Calculated properties

[r²SCAN+rVV10] V6SeS11 (space group Pm): enthalpy of formation = -1.03 eV atom⁻¹
[r²SCAN+rVV10] K2ReI6 (space group Fm-3m): density = 4.86 g/cc, cohesive energy = 2.84 eV atom⁻¹
[r²SCAN+rVV10] Li2InAlS4 (space group P-42m): density = 2.83 g/cc, cohesive energy = 4.03 eV atom⁻¹
[HSE06] wurtz-stannite CdCu₂Se₄Si: theoretical band gap E_g = 1.59 eV
[r²SCAN+rVV10] Ruddlesden–Popper Br₇Cs₃Pb₂: density = 4.50 g/cc, signed distance to the hull of all other phases (positive above) = 31 meV atom⁻¹, cohesive energy = 3.13 eV atom⁻¹
[LDA] CoRuP (space group F-43m): enthalpy of formation = -0.51 eV atom⁻¹
[r2SCAN] monoclinic RhSn₄ (space group C2/m): density = 7.84 g/cc, cohesive energy = 3.87 eV atom⁻¹, DOS at the Fermi level = 0.443 per eV per atom
[r²SCAN+rVV10] cubic S₄SiSr₂ (space group Fd-3m): magnetic moment = 0.00 μ_B/atom
[r2SCAN] tetragonal CuFeLi₂O₄ (space group I-4m2): enthalpy of formation = -1.58 eV atom⁻¹
[r²SCAN+U] monoclinic CoO₆V₂ (space group C2/c): density = 4.57 g/cc, signed distance to the hull of all other phases (positive above) = 11 meV atom⁻¹
[HSE06] cubic Cs₂F₆LiLu (space group Fm-3m): theoretical lowest direct bandgap = 9.38 eV
[r2SCAN] hexagonal BLiO₃Zn (space group P-6): density = 3.85 g/cc, signed distance to the hull of all other phases (positive above) = 14 meV atom⁻¹, cohesive energy = 5.20 eV atom⁻¹
[r²SCAN+U] orthorhombic F₈Li₅V (space group Cmmm) (remark: the magnetic order is undecided): magnetic moment = 0.14 μ_B/atom
[r2SCAN] monoclinic NaO₆OsPr₂ (space group P2₁/c) (remark: 4f moments left out): magnetic moment = 0.00 μ_B/atom
[r2SCAN] orthorhombic BNTa₃ (space group Pnma): enthalpy of formation = -0.94 eV atom⁻¹
[diffusion Monte Carlo on cohesion (with LDA's fixed nodes, against r²SCAN)] tetragonal AsKMg (space group P4/nmm): cohesive energy correction ΔE_coh from diffusion quantum Monte Carlo = -0.05 eV atom⁻¹
[PBE] tetragonal MgSnU (space group P4/nmm): enthalpy of formation = 0.09 eV atom⁻¹
[r²SCAN+U] AgMn4O8 (space group I4/m): density = 5.47 g/cc, signed distance to the hull of all other phases (positive above) = -9 meV atom⁻¹, DOS at the Fermi level = 0.34 per eV per atom
[r2SCAN] orthorhombic AgTe₃ (space group P2₁2₁2): volume = 34.3 A^3/atom; vs expt.: AgTe3 (R3m): volume 28.44 Å³/atom (diffraction)
[PBE] ScZn2 (space group P6/mmm): volume = 17.5 A^3/atom
[r2SCAN] tetragonal CuLiMn₂P₂ (space group P4₂22): largest altermagnetic band splitting = 0.46 eV, average AM spin splitting = 0.119 eV, E(lowest non-altermagnetic order) − E(lowest altermagnetic order) = 25.0 meV per magnetic atom
[the Bethe-Salpeter equation (on r²SCAN's bands)] cristobalite-type BPO4 (space group I-4), gap: G0W0: BSE-calculated electron–hole binding energy of the lowest-lying spin-singlet exciton = 1.383 eV, energy separation from S_1 to the first bright excitonic state = 668 meV, energy of the first non-dark singlet exciton relative to the lowest singlet = 561 meV, energy of the lowest singlet exciton relative to the lowest triplet = 455.3 meV
[r2SCAN] hexagonal Mn₄Ni₈Y (space group P6/mmm): magnetic moment = 0.00 μ_B/atom
[PBE] cubic LiMgPPt (space group F-43m): magnetic moment = 0.00 μ_B/atom